Computed values

PBEsol run on monoclinic Cs₃BrI₂ (C2/m, no. 12), at 1.5 GPa finished: longest Br–X distance (X = first-shell neighbor) = 3.696 Å, volume strain εV = -8.388 %
rev-vdW-DF2 run on trigonal As₄SeS (P3m1, no. 156) finished: ρ = 5.298 g/cc, mean nearest-neighbour distance = 2.585 Å, cell parameter a = 3.704 Å, lattice parameter c = 21.67 Å, As-site bond distance averaged over the first neighbor shell = 2.760 Å
MACE-MPA-0 (machine-learned potential) run on cubic In₂CdO₄ (Fd3̄m, no. 227), at the lattice parameters of ZnIn₂O₄ finished: frequency of the lowest Γ-point optical mode (negative values denote imaginary frequencies) = 64.77 cm-1
MACE-MPA-0 (machine-learned potential) run on MoReB2 (I41md) finished: elastic stiffness c44 = 200.9 GPa
RPBE run on hexagonal InAg (P6̄m2, no. 187), uniaxially strained by +0.75% along [112̄0] finished: frequency of the lowest Γ-point optical mode (negative values denote imaginary frequencies) = 59.76 cm-1
PBE run on tetragonal Ni₄LuAs₂ (P4₂/mnm, no. 136) finished: magnetic moment = 0.00 Bohr magnetons per atom
PET-OMat-S (machine-learned potential) run on Si3As4 (P63/m) finished: compression modulus = 49 GPa
PBE run on Ti4TeSe3 (P-6m2) finished: N(E) within ~0.2 eV of EF = 0.656 states/eV per atom, G_VRH = 67.44 GPa, Young's modulus (Voigt–Reuss–Hill average) = 166.9 GPa, elastic stiffness c11 = 152.9 GPa, elastic stiffness c12 = 60.93 GPa, elastic stiffness c13 = 84.52 GPa
PBEsol run on cubic AlLiF₄ (P4̄3m, no. 215) finished: mean atomic volume = 11.8 Å³ per atom
r2SCAN run on HfTi3O8 (C2/m), -0.75% uniaxial strain along [001] finished: mean atomic volume = 10.9 Å³ per atom
PW91 run on cuprite (Cu₂O) finished: frequency of the lowest Γ-point optical mode (negative values denote imaginary frequencies) = 66.66 cm-1
PBEsol run on orthorhombic Zn₄CoTh (Cmcm, no. 63) finished: mean atomic volume = 16.8 Å³ per atom
LDA run on rhombohedral Zn₂SSe (R3m, no. 160) finished: frequency of the lowest Γ-point optical mode (negative values denote imaginary frequencies) = 56.53 cm-1
r2SCAN run on ε-ZrH2 (I4/mmm) finished: N(E) within ~0.2 eV of EF = 0.196 states/eV per atom, mean Fermi velocity ⟨vF⟩ = 4.661 10⁵ m/s, G_VRH = 27.25 GPa, Young's modulus (Voigt–Reuss–Hill average) = 76.75 GPa, elastic stiffness c11 = 232.2 GPa, elastic stiffness c12 = 97.04 GPa
PBE run on monoclinic B₆AlSb₇ (Cm, no. 8) finished: ρ = 5.631 g/cc, mean nearest-neighbour distance = 2.316 Å, cell parameter a = 16.75 Å, b-axis length = 3.816 Å, lattice parameter c = 9.398 Å, conventional-cell β = 112.1 degrees
r2SCAN run on Cs2CdHgCl6 (Fm-3m) (remark: doubtful: it includes the strain energy of another functional's geometry) finished: ΔHf = -1.62 eV atom⁻¹
MACE-MPA-0+D3(BJ) (machine-learned potential) run on rhombohedral Sb₂Te₃ (R3̄m, no. 166) finished: mean atomic volume = 31.5 Å³ per atom; vs expt.: volume 31.24 Å³/atom (diffraction)
r2SCAN run on rock-salt TiN (Fm-3m), +1.6% uniaxial strain along [111], other dimensions held finished: N(E) within ~0.2 eV of EF = 0.406 states/eV per atom, mean Fermi velocity ⟨vF⟩ = 7.290 10⁵ m/s
SevenNet-l3i5 (machine-learned potential) run on LiLu2Pt (Fm-3m), +1.6% uniaxial strain along [001] finished: strain-induced change in total energy = 0.822 meV/atom, uniaxial stress σ (positive in tension) = 0.814 GPa
PBE+D3(BJ) run on orthorhombic MoW₂TaS₈ (Pmm2, no. 25), sheared by +6.75% between the [100] and [001] axes finished: N(E) within ~0.4 eV of EF = 0.223 states/eV per atom, strain-induced change in total energy = 22.02 meV/atom, shear stress σs = 5.914 GPa
r2SCAN run on tetragonal HfSrO₃ (P4/mbm, no. 127), uniaxially strained by -0.75% along [110] finished: mean atomic volume = 13.6 Å³ per atom
PET-OMat-S (machine-learned potential) run on ilmenite-type NaNbO3 (R-3), +2% uniaxial strain along [11-20] finished: mean atomic volume = 13.6 Å³ per atom; vs expt.: unstrained NaNbO3 (R-3): volume 12.83 Å³/atom (diffraction)
PBEsol run on InAlO3 (R3m), on the lattice of GaAlO3 finished: mean nearest-neighbour distance = 1.884 Å, In-site bond distance averaged over the first neighbor shell = 2.052 Å
BLYP run on WMoP3Bi (Cm) finished: N(E) within ~0.2 eV of EF = 0.238 states/eV per atom
r2SCAN+SOC run on orthorhombic SnHfSrBaO₆ (Pmmm, no. 47), +1.6% strain along [010], no Poisson relaxation finished: electron effective mass = 0.36 m_e
PBE run on tetragonal TiHfSi₂O₈ (I4̄m2, no. 119) (remark: without LO-TO splitting) finished: top zone-centre optical mode = 1024 cm-1
PBEsol run on orthorhombic WTi₂ (Cmmm, no. 65), at the lattice parameters of Hf₂W finished: mean nearest-neighbour distance = 2.805 Å, mean distance d_avg of the 14 nearest atoms from the Ti site = 3.123 Å
LDA run on TaVN2 (P-6m2) finished: ΔHf = -1.54 eV atom⁻¹
r2SCAN run on orthorhombic Sn₄C₃Ge (Amm2, no. 38) finished: N(E) within ~0.2 eV of EF = 0.068 states/eV per atom
r2SCAN run on M'-TaYO₄ (P2/c, no. 13) (remark: doubtful: it includes the strain energy of another functional's geometry) finished: energy relative to the C2/m phase = -97.92 meV/atom
r2SCAN+D3(BJ) run on α-AlLiO₂ (R3̄m, no. 166), at 6 GPa finished: electron effective mass = 0.55 m_e
PBEsol run on CsCrCl3 (C2/m) (remark: not the ground state) finished: ΔHf = -1.41 eV atom⁻¹